Q: What does DFT-PBEsol give for α-germanium monotelluride (pressurized to 1.5 GPa)?
A: The wavenumber of the lowest-lying optical phonon at the Brillouin zone centre (negative if imaginary) is 74.48 cm^-1.

Task: estimate the DFT-PBEsol result for caesium cadmium chloride (R3m) (cell parameters taken from CsGeCl3).
Answer: wavenumber of the lowest-lying optical phonon at the Brillouin zone centre (negative if imaginary) 43.68 cm^-1, relative permittivity ε_r (electronic contribution, averaged over directions) 3.538, n_avg (long-wavelength limit, mean over directions) 1.881 and refractive index difference n_e − n_o 0.000
When unstrained CsCdCl3 (P63/mmc) is measured, the refractive index is 1.75 (at 589 nm, along c, grain immersion in white light).

Q: What does CHGNet 0.3.0 (machine-learned potential) give for Mg3Cd (Pm-3m) (+1.6% uniaxial strain along [001])?
A: The wavenumber of the lowest-lying optical phonon at the Brillouin zone centre (negative if imaginary) is 42.88 cm^-1.

Q: What does PET-OMat-S (machine-learned potential) give for GaAlBi2 (P3m1) (on the lattice of GaAlSb2)?
A: The wavenumber of the lowest-lying optical phonon at the Brillouin zone centre (negative if imaginary) is 19.34 cm^-1.

Task: estimate the PBE+D3(BJ) result for platinum(IV) sulfide (P-3m1) ((0001) in-plane biaxial strain of +1%).
Answer: wavenumber of the lowest-lying optical phonon at the Brillouin zone centre (negative if imaginary) 289.3 cm^-1

Q: What does MACE-MPA-0 (machine-learned potential) give for GaZnAg2Li4 (R3m)?
A: The wavenumber of the lowest-lying optical phonon at the Brillouin zone centre (negative if imaginary) is 62.52 cm^-1.

Task: estimate the DFT-PBE result for Mg2SnTiO6 (P4mm).
Answer: wavenumber of the lowest-lying optical phonon at the Brillouin zone centre (negative if imaginary) -92.78 cm^-1, relative permittivity ε_r (electronic contribution, averaged over directions) 3.851, n_avg (long-wavelength limit, mean over directions) 1.962 and refractive index difference n_e − n_o -0.028

Task: estimate the PET-OMAD-S (machine-learned potential) result for wurtzite GaN (P63mc) (+2.4% uniaxial strain along [1-100]).
Answer: wavenumber of the lowest-lying optical phonon at the Brillouin zone centre (negative if imaginary) 131.7 cm^-1

Task: estimate the PET-OMat-S (machine-learned potential) result for NiPtCoCu (Pmmm).
Answer: wavenumber of the lowest-lying optical phonon at the Brillouin zone centre (negative if imaginary) 127.8 cm^-1

Q: What does DFT (LDA) give for trigonal selenium (P3221) (+2.25% [1-100]/[0001] shear strain)?
A: The wavenumber of the lowest-lying optical phonon at the Brillouin zone centre (negative if imaginary) is 132.1 cm^-1.

Q: What does bond-order (force field) give for 2H-gallium(III) arsenide (uniaxial [11-20] strain of -1.5%)?
A: The wavenumber of the lowest-lying optical phonon at the Brillouin zone centre (negative if imaginary) is 92.70 cm^-1.

Task: estimate the GFN1-xTB (tight binding) result for a sheet of niobium disulphide (under an in-plane biaxial strain of +3%).
Answer: wavenumber of the lowest-lying optical phonon at the Brillouin zone centre (negative if imaginary) 166.7 cm^-1

Q: What does DFT (LDA) give for Al3PAs2 (Imm2)?
A: The wavenumber of the lowest-lying optical phonon at the Brillouin zone centre (negative if imaginary) is 96.39 cm^-1.

Task: estimate the PET-OMAD-S (machine-learned potential) result for SnGeSeTe (P4/mmm).
Answer: wavenumber of the lowest-lying optical phonon at the Brillouin zone centre (negative if imaginary) -116.8 cm^-1

Q: What does PET-OMat-S+D3(BJ) (machine-learned potential) give for zinc-blende InP (F-43m) (-2% biaxial strain in the (001) plane)?
A: The wavenumber of the lowest-lying optical phonon at the Brillouin zone centre (negative if imaginary) is 300.2 cm^-1.

Task: estimate the SevenNet-0 (machine-learned potential) result for Sc4InN5 (Immm).
Answer: wavenumber of the lowest-lying optical phonon at the Brillouin zone centre (negative if imaginary) 119.0 cm^-1

Q: What does PW91 give for a sheet of cobalt(II) chloride (uniaxial Δa/a_0 = +0.75%, with a the shortest lattice vector)?
A: The wavenumber of the lowest-lying optical phonon at the Brillouin zone centre (negative if imaginary) is 152.5 cm^-1.

Task: estimate the DFT-PBE result for rubidium cadmium trifluoride (Pm-3m) ((110) in-plane biaxial strain of -2.25%).
Answer: wavenumber of the lowest-lying optical phonon at the Brillouin zone centre (negative if imaginary) 47.01 cm^-1, relative permittivity ε_r (electronic contribution, averaged over directions) 2.398 and n_avg (long-wavelength limit, mean over directions) 1.549

Q: What does PET-OMat-S (machine-learned potential) give for mercuric sulfide (P3221)?
A: The wavenumber of the lowest-lying optical phonon at the Brillouin zone centre (negative if imaginary) is 35.43 cm^-1.

Task: estimate the PET-OMat-S (machine-learned potential) result for In3Au2Pd (R3m).
Answer: wavenumber of the lowest-lying optical phonon at the Brillouin zone centre (negative if imaginary) 22.83 cm^-1

Task: estimate the PBE+D3(BJ) result for Ga2TeSe (P-6m2) (pressurized to 1 GPa).
Answer: wavenumber of the lowest-lying optical phonon at the Brillouin zone centre (negative if imaginary) 22.65 cm^-1

Q: What does DFT-r2SCAN give for Heusler AlMn2V (remark: doubtful)?
A: The wavenumber of the lowest-lying optical phonon at the Brillouin zone centre (negative if imaginary) is 187.9 cm^-1.

Q: What does GFN1-xTB (tight binding) give for PbSi3C2Ge2 (P3m1)?
A: The wavenumber of the lowest-lying optical phonon at the Brillouin zone centre (negative if imaginary) is 46.55 cm^-1.

Task: estimate the GFN1-xTB (tight binding) result for AlGa2As3 (Imm2) ((001)-plane biaxial strain: +4.5%, cell clamped out of plane).
Answer: wavenumber of the lowest-lying optical phonon at the Brillouin zone centre (negative if imaginary) 67.09 cm^-1

Q: What does PET-OMat-S (machine-learned potential) give for Ga3Au (Pm-3n)?
A: The wavenumber of the lowest-lying optical phonon at the Brillouin zone centre (negative if imaginary) is -37.67 cm^-1.

Q: What does PET-OMat-S (machine-learned potential) give for HfSi3C2Ge2 (R3m)?
A: The wavenumber of the lowest-lying optical phonon at the Brillouin zone centre (negative if imaginary) is 40.08 cm^-1.

Q: What does PET-OMAD-S (machine-learned potential) give for SrCaF4 (R-3m)?
A: The wavenumber of the lowest-lying optical phonon at the Brillouin zone centre (negative if imaginary) is 117.1 cm^-1.

Q: What does PBE+D3(BJ) give for MoWS4 (P-6m2) (uniaxial strain ∥ [11-20]: +2%, transverse dimensions constant)?
A: The wavenumber of the lowest-lying optical phonon at the Brillouin zone centre (negative if imaginary) is 31.40 cm^-1.

Q: What does DFT-PBEsol give for Zn2SeTe (R3m) ((0001)-plane biaxial strain: +1.5%, cell clamped out of plane)?
A: The wavenumber of the lowest-lying optical phonon at the Brillouin zone centre (negative if imaginary) is 45.31 cm^-1.

Task: estimate the PET-OMat-S (machine-learned potential) result for Sn3VO8 (P2).
Answer: wavenumber of the lowest-lying optical phonon at the Brillouin zone centre (negative if imaginary) -206.1 cm^-1

Q: What does DFT (LDA) give for Ge2SSe (Pmm2)?
A: The wavenumber of the lowest-lying optical phonon at the Brillouin zone centre (negative if imaginary) is -74.32 cm^-1.

Q: What does BLYP give for TiGeO4 (F-43m) (pressurized to 6 GPa)?
A: The wavenumber of the lowest-lying optical phonon at the Brillouin zone centre (negative if imaginary) is -158.9 cm^-1.